First-principles data

* AlGaIn₂O₆ (R3, #146), -1% biaxial strain in the (0001) plane: PBEsol lattice constant a 5.157 Å, lattice constant c 13.70 Å, density 6.666 g/cm³, mean distance to the nearest neighbour 1.948 Å, shortest distance from Ga to its first shell of neighbours 1.937 Å, longest distance from Ga to its first shell of neighbours 2.084 Å
* EuNdO₄Tb (Pnma, #62): PBE+U lattice constant a 10.10 Å, lattice constant b 3.521 Å, lattice constant c 12.24 Å
* HfNb₂O₈Zr (P-4m2, #115), -1.5% biaxial strain in the (001) plane: PBE lattice constant a 3.532 Å, lattice constant c 10.41 Å, density 7.461 g/cm³, mean distance to the nearest neighbour 2.039 Å, shortest distance from Nb to its first shell of neighbours 2.025 Å, longest distance from Nb to its first shell of neighbours 2.028 Å
* Ga₂In₂SSe₃ (R3m, #160), +1.6% biaxial strain in the (0001) plane: PBE+D3(BJ) lattice constant a 3.913 Å, lattice constant c 47.89 Å, density 5.005 g/cm³, mean distance to the nearest neighbour 2.557 Å, shortest distance from Se to its first shell of neighbours 2.520 Å, longest distance from Se to its first shell of neighbours 2.634 Å
* fcc Ti: PBE lattice constant a 4.105 Å, density 4.598 g/cm³, mean distance to the nearest neighbour 2.902 Å; vs expt.: Ti (P63/mmc): density 4.5 g/cm³ (298 K); Ti (fcc, Fm-3m): a = 4.02 Å (film, nanostructure, nanocrystalline, initial growth stage, ion-beam sputtered)
* CFe₁₁SmTi (Imm2, #44): PBE lattice constant a 4.888 Å, lattice constant b 8.546 Å, lattice constant c 8.479 Å
* Pb2P2S7 (C2): PBEsol lattice constant a 11.77 Å, lattice constant b 6.126 Å, lattice constant c 7.601 Å, density 4.433 g/cm³, mean distance to the nearest neighbour 2.186 Å, β of the conventional cell 106.7 °
* C₃Ge₂Si₄Sn (R3m, #160): rev-vdW-DF2 lattice constant a 3.154 Å, lattice constant c 52.17 Å, density 4.569 g/cm³, mean distance to the nearest neighbour 2.093 Å
* Ta2Nb3C2N3 (Amm2), +1% biaxial strain in the (001) plane: r2SCAN lattice constant a 2.897 Å, lattice constant b 3.024 Å, lattice constant c 25.70 Å, density 10.42 g/cm³, mean distance to the nearest neighbour 2.238 Å, shortest distance from N to its first shell of neighbours 2.202 Å
* O₈Si₃Zr (P-4m2, #115), at 12 GPa: PBE lattice constant a 3.566 Å, lattice constant c 9.157 Å, density 4.328 g/cm³, mean distance to the nearest neighbour 1.772 Å
* AgHgPd₂ (C2/m, #12), -1% biaxial strain in the (010) plane: PBE lattice constant a 9.256 Å, lattice constant b 3.027 Å, lattice constant c 4.991 Å, density 12.62 g/cm³, mean distance to the nearest neighbour 2.827 Å, shortest distance from Ag to its first shell of neighbours 2.821 Å
* O₈SiSn₂Ti (P3m1, #156), at 1 GPa: PBEsol lattice constant a 5.854 Å, lattice constant c 9.736 Å, density 2.537 g/cm³, mean distance to the nearest neighbour 1.732 Å, shortest distance from Ti to its first shell of neighbours 1.769 Å, longest distance from Ti to its first shell of neighbours 1.799 Å
* AuCuSn₂ (P-3m1, #164), +0.8% biaxial strain in the (0001) plane: PBE lattice constant a 4.344 Å, lattice constant c 5.306 Å, density 9.534 g/cm³, mean distance to the nearest neighbour 2.720 Å, shortest distance from Cu to its first shell of neighbours 2.653 Å, longest distance from Cu to its first shell of neighbours 2.787 Å; vs expt.: unstrained AuCuSn2 (P-3m1): a = 4.26, c = 5.269 Å (single crystal, X-ray diffraction)
* NdMn2AlSn (P4/nmm): PBE lattice constant a 4.529 Å, lattice constant c 10.39 Å
* HfO₄Zr (R-3m, #166), at 1.5 GPa: r2SCAN lattice constant a 3.573 Å, lattice constant c 17.50 Å, density 8.589 g/cm³, mean distance to the nearest neighbour 2.179 Å, shortest distance from O to its first shell of neighbours 2.171 Å, longest distance from O to its first shell of neighbours 2.204 Å
* N₄Ta₂VZr (Cmmm, #65), at 3 GPa: PBE lattice constant a 6.170 Å, lattice constant b 8.745 Å, lattice constant c 3.115 Å, density 11.07 g/cm³, mean distance to the nearest neighbour 2.155 Å
* Al₂BGa₂P₅ (R3m, #160): PBE lattice constant a 3.765 Å, lattice constant c 46.55 Å, density 3.129 g/cm³, mean distance to the nearest neighbour 2.258 Å, shortest distance from P to its first shell of neighbours 1.975 Å, longest distance from P to its first shell of neighbours 2.376 Å
* GaInSe₂Te (R3m, #160), at 1 GPa: PBE+D3(BJ) lattice constant a 3.949 Å, lattice constant c 26.61 Å, density 6.519 g/cm³, mean distance to the nearest neighbour 2.712 Å, shortest distance from In to its first shell of neighbours 2.678 Å, longest distance from In to its first shell of neighbours 2.890 Å
* Al₃Ni₃TiW (R3m, #160): PBEsol lattice constant a 4.144 Å, lattice constant c 21.17 Å, density 7.732 g/cm³, mean distance to the nearest neighbour 2.469 Å, shortest distance from Al to its first shell of neighbours 2.502 Å, longest distance from Al to its first shell of neighbours 2.938 Å
* Mn₂STe (P2₁/m, #11), -1.6% uniaxial strain along [001]: PBE lattice constant a 6.690 Å, lattice constant b 3.835 Å, lattice constant c 6.616 Å, density 5.605 g/cm³, mean distance to the nearest neighbour 2.623 Å, shortest distance from Mn to its first shell of neighbours 2.554 Å
* vacancy-ordered double perovskite Cl₆Cs₂Pt, +0.5% uniaxial strain along [111]: PBEsol lattice constant a 10.21 Å, density 4.209 g/cm³, mean distance to the nearest neighbour 2.608 Å, shortest distance from Pt to its first shell of neighbours 2.323 Å, longest distance from Pt to its first shell of neighbours 2.323 Å, mean transverse strain -0.102 %; vs expt.: unstrained Cl6Cs2Pt (Fm-3m): a = 10.215 Å (299 K, X-ray powder diffraction), density 4.197 g/cm³
* InGaAl4N6 (Cm), -0.8% biaxial strain in the (100) plane: PBEsol lattice constant a 11.77 Å, lattice constant b 3.160 Å, lattice constant c 7.503 Å, density 4.631 g/cm³, mean distance to the nearest neighbour 1.909 Å, shortest distance from In to its first shell of neighbours 2.090 Å
* CaTiCd4Sb4 (P2/m): PBEsol lattice constant a 7.195 Å, lattice constant b 4.720 Å, lattice constant c 7.630 Å, density 6.567 g/cm³, mean distance to the nearest neighbour 2.893 Å, β of the conventional cell 90.63 °
* GeNiPt₃Si₃ (Pm, #6): PBEsol lattice constant a 5.489 Å, lattice constant b 3.567 Å, lattice constant c 5.905 Å, density 11.50 g/cm³, mean distance to the nearest neighbour 2.379 Å, β of the conventional cell 90.06 °